First-principles data

LDA predicts that MgMoIr₂ (P4/mmm, #123) has an energy of formation of -0.34 eV per atom.

N12 predicts that Ca₂PdZn₂ (Immm, #71) has an energy of formation of -0.35 eV per atom.

PBEsol predicts that Sr₂CdSb₂ (Cmc2₁, #36) has an energy of formation of -0.86 eV per atom.

PBEsol gives Rh₂CdIn₃ (Fmmm, #69) an energy of formation of -0.31 eV per atom.

SevenNet-l3i5 (machine-learned potential) predicts that CaCo₃B₂ (P6/mmm, #191) has an energy of formation of -0.35 eV per atom.

SevenNet-l3i5 (machine-learned potential) predicts that HCdOF (Pnma, #62) has an energy of formation of -1.51 eV per atom.

SevenNet-l3i5 (machine-learned potential) predicts that AgHfPd (P4/nmm) has an energy of formation of -0.43 eV per atom.

rSCAN predicts that BaRhNiGa₂ (I4̄m2, #119) has an energy of formation of -0.52 eV per atom.

MACE-MPA-0 (machine-learned potential) predicts that Ba₂ZnAu (P3m1, #156) has an energy of formation of -0.34 eV per atom.

r²SCAN gives SrCdC2N4 (Cmcm) an energy of formation of -0.50 eV per atom.

N12 predicts that In3Ga3As4Sb2 (P3m1) has an energy of formation of -0.15 eV per atom.

HSE06 gives YNi₂Ga (R3̄m, #166) an energy of formation of -0.58 eV per atom.

HSE06 predicts that In₃Ga₂Al₂P₇ (R3m, #160) has an energy of formation of -0.47 eV per atom.

PBEsol+D3(BJ) gives ordered InSe₀.₂₅S₀.₇₅ (Cm, #8) an energy of formation of -0.54 eV per atom.

LDA predicts that LaCu₂GaGe (I4mm, #107) has an energy of formation of -0.54 eV per atom.

WC gives Ag₂RhCu (P4mm, #99) an energy of formation of 0.14 eV per atom.

HSE06 predicts that TiMnNiAl (F4̄3m, #216) (remark: doubtful: it includes the strain energy of another functional's geometry) has an energy of formation of -0.18 eV per atom.

MACE-MPA-0 (machine-learned potential) gives MgTaRu₂ (P4/mmm, #123) an energy of formation of -0.36 eV per atom.

r²SCAN predicts that Fr₂ScInI₆ (Fm3̄m, #225) has an energy of formation of -1.54 eV per atom.

SCAN gives Mg₄Mn₄Sn₃Ge (I4mm, #107) (remark: doubtful: it includes the strain energy of another functional's geometry) an energy of formation of -0.16 eV per atom.

HSE06 gives ordered Zr₂.₅Ti₀.₅Sn (I4/mmm, #139) an energy of formation of -0.35 eV per atom.

r²SCAN predicts that ordered Hg₀.₄Cd₀.₆S (R3m, #160) has an energy of formation of -0.58 eV per atom.

PET-OMAD-S (machine-learned potential) gives ordered Hg₀.₂₅Zn₀.₇₅Se (P3m1, #156) an energy of formation of -0.53 eV per atom.

RPA@r2SCAN predicts that B2 PdCu has an energy of formation of -0.16 eV per atom. In the lab, it shows a formation enthalpy of -25.3 kJ/mol.